Simulation summary

trigonal CaGaSiH [P3m1]
functional: DFT-PBEsol
cell volume per atom: 16.4 Å^3/atom
measured: volume 17.26 Å³/atom (diffraction)

rhombohedral RbTlO2 [R-3m]
functional: DFT-r2SCAN
cell volume per atom: 16.9 Å^3/atom

MgGeN2 [R-3m], +0.8% uniaxial strain along [0001]
functional: DFT-PBEsol
cell volume per atom: 9.5 Å^3/atom

fcc Pb
functional: DFT-PBEsol
cell volume per atom: 30.0 Å^3/atom
measured: volume 30.33 Å³/atom (diffraction)

tetragonal rutile SnO2, biaxial ε∥ = +3%, (001) plane
functional: PET-OMat-S (machine-learned potential)
cell volume per atom: 13.2 Å^3/atom
measured: unstrained SnO2 (P42/mnm): volume 11.91 Å³/atom (diffraction)

beta-Sn
functional: PET-OMat-S (machine-learned potential)
cell volume per atom: 28.5 Å^3/atom
measured: volume 27.06 Å³/atom (298 K, diffraction)

hcp Sc [P63/mmc], at 2 GPa
functional: DFT-PBE
cell volume per atom: 23.9 Å^3/atom
measured: Sc (P63/mmc) at ambient pressure: volume 24.81 Å³/atom (diffraction)

Mg2Ni3B [R-3m]
functional: DFT-PBEsol
cell volume per atom: 11.4 Å^3/atom

tetragonal TiTaW2 [P4mm]
functional: DFT-PBE
cell volume per atom: 16.6 Å^3/atom

rhombohedral LiCoTe2 [R-3m]
functional: PET-OMAD-S (machine-learned potential)
cell volume per atom: 20.5 Å^3/atom

cubic Li3Sb, biaxial ε∥ = +0.8%, (001) plane
functional: DFT-PBEsol
cell volume per atom: 17.2 Å^3/atom
measured: unstrained Li3Sb (Fm-3m): volume 17.64 Å³/atom (diffraction)

wurtzite ZnS, biaxial ε∥ = -1%, (11-20) plane
functional: DFT-PBEsol
cell volume per atom: 19.0 Å^3/atom
measured: unstrained ZnS (P63mc): volume 19.81 Å³/atom (diffraction)

tetragonal KInTe2 [I4/mcm]
functional: DFT-PBEsol
cell volume per atom: 33.3 Å^3/atom
measured: volume 33.78 Å³/atom (296 K, diffraction)

wurtzite GaN [P63mc], -3% uniaxial strain along [0001]
functional: PET-OMAD-S (machine-learned potential)
cell volume per atom: 11.2 Å^3/atom
measured: unstrained GaN (P63mc): volume 11.52 Å³/atom (diffraction)

tetragonal Ga2AlAs3 [I-4m2]
functional: DFT-PBE
cell volume per atom: 23.9 Å^3/atom

trigonal TiAgAl2 [P3m1]
functional: DFT (LDA)
cell volume per atom: 15.8 Å^3/atom